CsK₂Br₃ (P3̄m1, no. 164) by N12 -> volume 40 Å³ per atom
LiSb₃O₄Cl₂ (Amm2, no. 38), +1% equibiaxial strain in (100) by AM05 -> volume 17 Å³ per atom
beta-Sn, +0.5% [100] uniaxial strain by GFN1-xTB (tight binding) (remark: doubtful: this method may have relaxed the cell to another structure than the given one) -> volume 22 Å³ per atom; vs lab value: unstrained Sn (I41/amd): volume = 27.06 Å³/atom (298 K, diffraction)
ordered BaZr₀.₅Ti₀.₅O₃ (Fm3̄m, no. 225) by r2SCAN+D3(BJ)-ATM -> volume 14 Å³ per atom
SrSiN₂ (I4̄2d, no. 122) by mBEEF -> volume 13 Å³ per atom; vs lab value: SrSiN2 (P21/c): volume = 13.81 Å³/atom (diffraction)
Ag₃Au₃O₄ (R3̄m, no. 166) by DFT-r2SCAN -> volume 17 Å³ per atom
Sc₂S₃ (R3̄, no. 148) by PET-OMAD-S (machine-learned potential) -> volume 21 Å³ per atom
CaCuTeF (P4/nmm, no. 129), +0.75% equibiaxial strain in (001) by DFT-r2SCAN -> volume 19 Å³ per atom
TiPTe (Immm, no. 71) by PET-OMat-S (machine-learned potential) -> volume 19 Å³ per atom
MgZr₂N (C2/m, no. 12) by DFT-r2SCAN (remark: doubtful) -> volume 18 Å³ per atom
ordered In₀.₂₅Ga₀.₂₅Al₀.₅P (P4̄m2, no. 115) by PBEsol+D3 -> volume 21 Å³ per atom
Au₃Al (Immm, no. 71) by r2SCAN+rVV10 -> volume 17 Å³ per atom